Computed values

Compound	Space group	Case	Method	Mean atomic volume [Å³/atom]	observed
Pb₂SbNbO₆	Amm2	(001) in-plane biaxial strain of -1.2%	PW91	17.6	-
rock-salt RbI	Fm-3m	P = 4.5 GPa	DFT-r2SCAN	40.4	RbI (Fm-3m) at ambient pressure: volume 49.47 Å³/atom (diffraction)
MgSnN₂	P3m1	(0001) in-plane biaxial strain of -3%	MACE-MPA-0+D3(BJ) (machine-learned potential)	13.6	-
ordered Ge₀.₆₂₅Sn₀.₃₇₅	P3m1	-	GFN1-xTB (tight binding)	27.3	-
α-WC	-	(0001) in-plane biaxial strain of -1%	PET-OMat-S (machine-learned potential)	10.4	unstrained WC (P-6m2): volume 10.32 Å³/atom (diffraction)
PbAl₂TiO₆	R32	-	DFT-PBE	10.6	-
SbNbF₈	C2/m	-	PBE+D3(BJ)	14.8	-
zinc-blende GaBi	F-43m	-	r²SCAN+rVV10	31.8	-
spinel Y₂CdS₄	Fd-3m	(001) in-plane biaxial strain of +1%	DFT-r2SCAN	25.6	-
Si2GeSn	P-4m2	+1% biaxial strain in the (001) plane	PET-MAD-S 1.6 (machine-learned potential)	24.6	-
ordered CdS₀.₇₅Te₀.₂₅	P3m1	-	PBEsol+D3	25.9	-
zinc-blende CdSe	F-43m	-	Stillinger-Weber (force field)	27.7	CdSe (P63mc): volume 28.05 Å³/atom (diffraction)
Zr₄GeO₁₀	Immm	-	SevenNet-l3i5 (machine-learned potential)	11.0	-
ordered Hf₀.₇₅Zr₀.₂₅N	R-3m	-	DFT-PBE	11.8	-
Bi₆TeSe₅	P3m1	-	PBE+D3(BJ)	29.8	-
In4Al3P3As4	R3m	-	DFT-PBE	25.7	-
B4NAs3	R3m	-	DFT-PBEsol	11.9	-
TiHf₂TaSi₄	Pmmm	-	DFT-PBE	16.5	-
Ba₂ZrSnO₆	Fm-3m	-	DFT-r2SCAN	14.5	-
ZrNbTi₂O₈	C222	-	DFT-PBE	12.9	-
CaPbHf₂O₆	P4/mmm	-	SevenNet-0 (machine-learned potential)	14.1	-
β-tridymite SiO₂	P6₃/mmc	(0001) in-plane biaxial strain of -1%	non-SCC DFTB (tight binding)	16.0	unstrained SiO2 (P63/mmc): volume 15.23 Å³/atom (diffraction)
Li₄SrN₂	I4₁/amd	-	DFT-PBEsol	13.7	-
CoNiB₂	P4/mmm	-	MACE-MPA-0 (machine-learned potential)	7.7	-